[MACE-MPA-0 (machine-learned potential)] BaPbZr2O6 [Pmm2], -1.6% uniaxial strain along [001]: strain energy = 2.155 meV per atom, longitudinal stress in uniaxial tension (+) or compression (−) = -2.986 GPa
[DFT (LDA)] Hf3 S4 Se2, sheet: VBM depth below vacuum = 6.1 eV
[rigid-ion Morse (force field)] rutile TiO2 [P42/mnm], +2.4% isotropic strain within the (110) plane: atomic volume = 11 Å³/atom; vs experimental value: unstrained TiO2 (P42/mnm): volume 10.41 Å³/atom (diffraction)
[AM05] TlBiTeSe [C2/m] (remark: without LO-TO splitting): highest-frequency Γ mode without LO–TO splitting = 135 cm^-1
[MACE-MPA-0 (machine-learned potential)] Au2AgSn [Amm2]: formation enthalpy = -0.1 eV per atom
[revPBE+D3(BJ)] HgTe [F-43m]: atomic volume = 35 Å³/atom; vs experimental value: volume 33.50 Å³/atom (diffraction)
[DFT-PBEsol] C2 Ge1 Si1 [P3m1], +2% isotropic strain within the (0001) plane: theoretical VBM–CBM gap = 1.6 eV
[MS2] N3 Ti2 Zr1 [I4/mmm], under uniaxial strain of -3% in the [100] direction: electronic DOS in a window of about ±0.2 eV centered on the Fermi energy = 0.364 states/eV per atom
[DFT-PBEsol] C1 N2 Nb2 Ta1 [Immm], +3% isotropic strain within the (001) plane: electronic DOS in a window of about ±0.2 eV centered on the Fermi energy = 0.464 states/eV per atom, strain energy = 34.05 meV per atom, direction-averaged in-plane stress σ_ip (positive for tension) = 16.29 GPa
[PBEsol+D3] Al1 In2 N3 [Cmc21]: atomic volume = 14 Å³/atom
[DFT-PBE] Al3 Co2 Cu1 W2 [Pmmm], pressure: 8 GPa: longest W–neighbour distance in the first coordination sphere = 2.708 Å, ΔV/V_0 = -3.864 %
[MACE-MPA-0 (machine-learned potential)] Ag1 Ga1 Se1 Te1 [Cc]: lowest zone-centre optic mode frequency (negative when imaginary) = 30.13 cm^-1
[DFT-PBEsol] Cl6 Cs2 Ga1 Li1 [Fm-3m]: theoretical direct band gap = 2.507 eV
[DFT-PBEsol] ZrHfGe2Si2 [C2], -0.75% uniaxial strain along [001]: atomic volume = 17 Å³/atom
[MACE-MPA-0 (machine-learned potential)] Ag1 Sb3 [Pm-3m]: atomic volume = 25 Å³/atom
[PET-OMat-S (machine-learned potential)] Ge1 N4 Si2 Zn1 [I-4]: lowest zone-centre optic mode frequency (negative when imaginary) = 153.6 cm^-1
[DFT-PBEsol] La1 O3 Sc1 [P3m1]: atomic volume = 14 Å³/atom; vs experimental value: La1 O3 Sc1 (Pnma): volume 13.31 Å³/atom (diffraction)
[PBE+D3(BJ)] Ga1 In1 Te2 [P63mc]: lowest zone-centre optic mode frequency (negative when imaginary) = 18.81 cm^-1
[DFT-PBE] Hf1 S8 Zr3 [Pm]: formation enthalpy = -1.6 eV per atom
[PBEsol+U] CdNi2Cl6, sheet: maximum site-projected spin moment = 1.695 μ_B
[SevenNet-l3i5 (machine-learned potential)] C5 Hf1 Nb1 Ta3 [I4mm]: bulk elastic modulus = 297 GPa
[DFT-PBE] tetragonal LiInO2: lattice constant a = 4.375 Å, c = 9.521 Å, ρ_calc = 5.605 g/cm³, nearest-neighbor distance averaged over all atoms = 2.194 Å, shortest Li nearest-neighbour distance = 2.194 Å, longest Li–neighbour distance in the first coordination sphere = 2.194 Å; vs experimental value: a = 4.312, c = 9.342 Å (single crystal, diffraction)
[DFT-PBE] Hg3ZnS2Se2 [I4/mmm], on the lattice of Cd3ZnS2Se2: electronic DOS in a window of about ±0.2 eV centered on the Fermi energy = 0.341 states/eV per atom
[DFT (LDA)] GaAl2P2Sb [P3m1]: lowest zone-centre optic mode frequency (negative when imaginary) = 54.19 cm^-1
[DFT-PBEsol] zincblende SiGe [F-43m]: polycrystalline shear modulus in the Voigt-Reuss-Hill approximation = 57.52 GPa, VRH-averaged elastic modulus E = 139.6 GPa, energy relative to the P-6m2 phase = -4.18 meV per atom, Hill-averaged Poisson ratio = 0.213, Vickers hardness (empirical model) = 8.686 GPa
[r2SCAN+D3(BJ)] Ga2 Se3 Te1 Tl2 [P3m1]: formation enthalpy = -0.4 eV per atom
[DFT (r2SCAN)] Mo1 Se1 Te1 [Pmmn]: hole effective mass m_h* harmonically averaged over directions = 1.347 m_0
[PBE+D3(BJ)] AgSe3 [P4/mmm] (remark: without LO-TO splitting): highest-frequency Γ mode without LO–TO splitting = 212 cm^-1
[DFT (LDA)] Se2 Zr1 [P21/c]: theoretical VBM–CBM gap = 0.3 eV; vs experimental value: Se2 Zr1 (P-3m1): band gap 1.12 eV (single crystal, optical absorption)
[PET-MAD-S 1.6 (machine-learned potential)] C1 Ge1 Si2 [Cm]: atomic volume = 15 Å³/atom
[PBE+D3(BJ)] Mn4 Se1 Te3 [P4mm], at the lattice parameters of Fe4SeTe3: magnetic moment = 0.7 μB per atom
[GLLB-SC] Fe2 Ge1 S2 Se1 [Pc]: m_e* = 1.00 m_0